Computed values

crystal, space group, case, theory, result, lab value
cubic GeTe, P2_13, -, HSE06 hybrid DFT, calculated smallest valence-to-conduction band separation at the same k-point 0.53 eV, -
orthorhombic NaCuO2, Pnnm, -, r2SCAN meta-GGA, atomic volume 11.2 Å³/atom, NaCuO2 (C2/m): volume 11.45 Å³/atom (diffraction)
tetragonal Mn2CoAl3, P4/mmm, -, r2SCAN meta-GGA, atomic volume 13.0 Å³/atom, -
orthorhombic Ta2O5, Pmmn, temperature: 300, r2SCAN meta-GGA, "κph ∥ c (300 K, BTE, r2SCAN) 17.25 W/m·K", "Ta2O5 (phase not stated): thermal conductivity 0.2 W/(m K) (thin film coating, photothermal displacement)"
orthorhombic TiSnO4, Pmma, -, r2SCAN+U, ρ_calc 5.07 g/cm^3, -
cubic KMoO3, Pm-3m, -, r2SCAN meta-GGA, "reflectance difference between polarizations at 633 nm 0 points; ⟨ε2^inter⟩ (λ = 800–2500 nm) 0.5; volume-normalized absorption cross-section of a small spherical particle in water, averaged over λ = 700–1350 nm 41.7 μm² per μm³; volume-normalized absorption cross-section of a small spherical particle in water, averaged over λ = 400–700 nm 12.3 μm² per μm³", -
monoclinic Na2ZnPbSn4, Cc, "temperature: 600, bands: hse06, carriers: holes, doping: 19", perturbation theory (r2SCAN), high-frequency dielectric constant used as input to AMSET 27.3, -
tetragonal Mg4AuGaSi, P4/mmm, (112)-oriented surface, r2SCAN meta-GGA, WF 4.04 eV, -
triclinic Bi3SbO7, P-1, -, r2SCAN meta-GGA, enthalpy of formation -1.42 eV atom⁻¹, -
NaTaSe2, P63/mmc, -, r2SCAN+rVV10, ρ_calc 7.55 g/cm^3; ΔE vs. competing phases -17 meV/atom; crystal binding energy relative to isolated atoms 4.83 eV atom⁻¹, -
triclinic Cd8SbAsP2I4, P1, -, r2SCAN+rVV10, net magnetic moment μ 0.00 μB/atom, -
monoclinic Mo3Te2Se4, C2/c, temperature: 300, "derived from AMSET without the carriers' screening of phonons (r2SCAN's bands fitted to HSE06's, with spin-orbit coupling), and from the phonons' Boltzmann equation (r2SCAN+rVV10)", "ZT_max (n-type, T = 900 K, κph scaled from 300 K) 0.79", -
BeB6C, C2/m, -, r2SCAN meta-GGA, net magnetic moment μ 0.00 μB/atom, -
rhombohedral MgAl2SiO6, R3, -, r2SCAN meta-GGA, G-modulus 153 GPa; E 380 GPa, -
trigonal K2PbF6, P-3m1, -, r2SCAN0, net magnetic moment μ 0.00 μB/atom, -
tetragonal CO2, P4_2/mnm, "temperature: 300, bands: hse06, carriers: electrons, doping: 19", "strained cells' levels (r2SCAN, without spin-orbit coupling)", deformation potential Ξ of the conduction band 1.2 eV, -
CaHf3C2N2, R-3m, -, "r2SCAN, with independent particles", k_film(193 nm) 1.41; film refractive index at 193 nm 2.43, -
perovskite-type YRh3B, Pm-3m, (111)-oriented surface, r2SCAN+rVV10, surface formation energy 2.52 J m⁻², -
rhombohedral Ni5O8, R-3m, -, "r2SCAN+U, from the elastic constants", polycrystalline longitudinal sound velocity 6.63 km s⁻¹; polycrystalline shear wave velocity vs 3.78 km s⁻¹; elastic Debye temperature 559 K, -
hexagonal W2Re2CN, P-6m2, -, r2SCAN meta-GGA, bulk modulus B 399 GPa, -
BiInO3, R3c, -, r2SCAN meta-GGA, ε∞ 5.33; lowest optical phonon frequency ω_opt(Γ) 79 cm-1; maximum phonon frequency ω_max at Γ (with NAC) 619 cm-1; mean polar phonon frequency 127 cm-1, -
rhombohedral Sn2SbSe, R-3m, -, r2SCAN meta-GGA, net magnetic moment μ 0.00 μB/atom, -
orthorhombic V2Cr2SiB6, Cmmm, "(131)-oriented surface, without spin polarization", r2SCAN meta-GGA, surface formation energy 2.22 J m⁻², -
trigonal Ni2Zr3S6, P31m, -, r2SCAN+rVV10, bulk modulus B 95 GPa, -